DFT results

Q: What does LDA give for MoSi2-type Al2Os (biaxially strained by +0.5% in the (110) plane)?
A: The volume is 13.6 A^3/atom.

Task: estimate the LDA result for AlB2-type B2Y.
Answer: volume 11.5 A^3/atom
Experimentally, B2Y (P6/mmm) has a volume of 12.12 Å³/atom (diffraction).

Task: estimate the MACE-MPA-0 (machine-learned potential) result for TiNb2 (space group P-3m1).
Answer: volume 17.9 A^3/atom

Q: What does PBEsol give for β1-Ni3Si (uniaxially strained by -1.6% along [110])?
A: The volume is 10.3 A^3/atom.